First-principles data

Formula & Symmetry & Case & Theory & Result & experiment \\
\hline
SrV$_2$O$_6$ & C2/m, monoclinic & at 6 GPa & PBEsol & min. optical phonon freq. at Γ (imag. as negative) 107.0 cm^-1; mean high-frequency relative permittivity 5.371; mean long-wavelength refractive index 2.317 & - \\
NbMoN & P4/nmm, tetragonal & - & MACE-MPA-0 (machine-learned potential) & min. optical phonon freq. at Γ (imag. as negative) 93.76 cm^-1 & - \\
Mg4SnZnO6 & C2/m & - & HSE06 & crystal density 4.931 g/cm^3; mean nearest-neighbor separation 2.116 angstrom; cell parameter a 16.31 angstrom; length of lattice vector b 3.045 angstrom; c 5.375 angstrom; lattice angle β of the conventional cell 107.9 deg & - \\
SnSSe & I4$_1$md, tetragonal & +1% uniaxial strain parallel to [110] & HSE06 & calculated bandgap 1.41 eV & SnSSe (alloy, P-3m1): band gap = 1.59 eV (nanostructure, diffuse reflectance) \\
cubic antiperovskite Sr$_3$SiO & - & - & r2SCAN0 & calculated bandgap 0.94 eV & Sr3SiO (Pnma): band gap = 0.84 eV (powder, diffuse reflectance) \\
LaCO & C2/m, monoclinic & - & r2SCAN & volume per atom 17.2 A^3/atom & - \\
ordered Ga$_{0.75}$Al$_{0.25}$N & P3m1, trigonal & (0001) in-plane biaxial strain of +2.4% & vdW-DF3-opt2 & volume per atom 11.7 A^3/atom & - \\
ZrNi$_2$Cd$_3$ & P6/mmm, hexagonal & - & PBEsol & min. optical phonon freq. at Γ (imag. as negative) -60.17 cm^-1 & - \\